Computed values

monoclinic As2 La1 Mg2 [C2/m] was studied in DFT (r2SCAN), where its density of states within about 0.4 eV of the Fermi level equals 0.339 states/eV per atom.

hexagonal Ge1 Ir1 Ta1 [P-6m2] (in the HfIrGe lattice) was studied in vdW-DF-cx, where its density of states within about 0.2 eV of the Fermi level equals 0.272 states/eV per atom and its mean Fermi velocity equals 4.179 10⁵ m/s.

TiCoNiAl [F-43m] was studied in hybrid DFT (HSE06), where its net magnetic moment equals 0.5 μB/atom.

tetragonal Mn1 Na2 S4 Sn1 [I-4] (+1% biaxial strain parallel to (001)) was studied in PBE0, where its largest spin moment on one atom equals 4.468 μB.

Pb3MoO6 [R-3] was studied in hybrid DFT (HSE06), where its density equals 8.188 g/cm³, its mean distance to the nearest neighbour equals 2.040 Å, its lattice constant a equals 10.25 Å, its lattice constant c equals 10.88 Å and its mean distance from the Pb site to its 6 nearest neighbours equals 2.565 Å.

orthorhombic Ca1 Ga1 Pt2 Sr1 [Imm2] (-1.5% biaxial strain in (010), no Poisson relaxation) was studied in DFT (PBEsol), where its density of states within about 0.2 eV of the Fermi level equals 0.396 states/eV per atom, its energy relative to the unstrained cell equals 5.835 meV/atom and its mean in-plane stress, positive in tension equals -2.933 GPa.

Within DFT (PBEsol), NaLiBe2Sb2 [P-3m1] is found to have a lowest optical phonon at the zone centre (negative if imaginary) of 50.45 cm⁻¹, a mean electronic relative permittivity of 10.76 and a long-wavelength refractive index (mean over directions) of 3.281.

Experimentally, unstrained BaO2 (I4/mmm) has a = 3.802, c = 6.779 Å (diffraction). Experimentally, unstrained BaO2 (tetragonal, I4/mmm) has a density of 5.43 g/cm³. tetragonal BaO2 [I4/mmm] (+1.5% uniaxial strain along [001]) was studied in DFT (r2SCAN), where its lattice constant a equals 3.801 Å, its density equals 5.592 g/cm³, its mean distance to the nearest neighbour equals 1.902 Å, its longest distance from Ba to its first shell of neighbours equals 2.788 Å and its mean transverse strain equals -0.251 %.

Within HISS, rhombohedral F6 Sr1 Ti1 [R-3m] (-2.25% biaxial strain in (0001), no Poisson relaxation) is found to have a calculated smallest direct gap of 7.676 eV.

orthorhombic O3 Y2 [Pbcn] was studied in DFT (r2SCAN), where its longest distance from Y to its first shell of neighbours equals 2.388 Å.

tetragonal Cu1 In1 Ni2 [I4/mmm] was studied in PET-OMat-S (machine-learned potential) (remark: without LO-TO splitting), where its highest zone-center phonon frequency equals 241 cm-1.

orthorhombic Nb1 Pd2 [Immm] (-2% biaxial strain parallel to (100)) was studied in DFT (PBEsol), where its lowest optical phonon at the zone centre (negative if imaginary) equals 145.3 cm⁻¹.

monoclinic F4 In2 K1 Tl1 [Pm] was studied in PET-MAD-S 1.6 (machine-learned potential), where its volume equals 20 Å³/atom.

orthorhombic Mo1 W3 [Immm] (+1% biaxial strain parallel to (010)) was studied in DFT (r2SCAN), where its volume equals 16 Å³/atom.

Within DFT (PBEsol), InGa2SbAs4 [Pmm2] (on the lattice of InGa2AlAs4) is found to have a calculated band gap of 0.0 eV.

Within GFN1-xTB (tight binding), rhombohedral As1 In6 N1 P4 [R3] (+2% biaxial strain in (0001), no Poisson relaxation) (remark: without LO-TO splitting) is found to have a highest zone-center phonon frequency of 363 cm-1.